Simulation summary

compound, space group, system, experiment, method, average volume per atom [Å^3/atom]
ordered In0.75Al0.25P0.5Sb0.5, Pmm2, -, -, DFT (PBEsol), 28.3
SnO2, Ibam, at 6 GPa, SnO2 (P42/mnm) at ambient pressure: volume 11.92 Å³/atom (diffraction), rVV10, 13.4
TiIrCdAl, F-43m, -, -, vdW-DF-cx, 15.6
P2Se5, Fdd2, -, "P2Se5 (P21/c): volume 26.97 Å³/atom (295 K, diffraction)", DFT (r2SCAN), 35.4
NaLi5Cl3Br3, P1, -, -, DFT (r2SCAN), 24.0
CaBi, P63/mmc, -0.8% biaxial strain in the (0001) plane, -, DFT (PBEsol), 33.3
HfSn3SSe7, P3m1, +2.4% biaxial strain in the (0001) plane, -, rVV10, 26.9
GaAl5Sb6, P-4m2, -, -, SCAN+rVV10, 29.1